Calculated properties

GGA-PBEsol run on Nb4Co3Ni intermetallic (space group Amm2, orthorhombic) finished: volume per atom = 13.8 Å³ per atom
LDA run on Zn3Mg2S4Te (space group R3m, rhombohedral) finished: volume per atom = 21.6 Å³ per atom
rigid-ion Morse (force field) run on Al2ZnO4 spinel (space group Fd-3m, cubic), -1% uniaxial strain along [110] finished: volume per atom = 9.3 Å³ per atom [measured: unstrained Al2ZnO4 (Fd-3m): volume = 9.44 Å³/atom (diffraction)]
HSE run on Sr4CaCu intermetallic (space group P4/mmm, tetragonal) finished: volume per atom = 44.5 Å³ per atom
GGA-PBEsol run on Gd2S3-type Y2O3, at 10 GPa finished: volume per atom = 11.9 Å³ per atom [measured: Y2O3 (Ia-3) at ambient pressure: volume = 14.91 Å³/atom (diffraction)]
PET-OMat-S (machine-learned potential) run on zirconium ruthenium aluminum carbide (Zr4RuAlC2) (space group P-6m2, hexagonal) finished: volume per atom = 16.6 Å³ per atom
GGA-PBEsol run on La4GeAsSe2 (space group P2/m, monoclinic) finished: volume per atom = 28.3 Å³ per atom
rigid-ion Morse (force field) run on ordered Sn0.5Si0.5O2 (space group Cc, monoclinic) (remark: doubtful: it relaxed to a cell whose proportions differ from the given one's by over 8%) finished: volume per atom = 16.5 Å³ per atom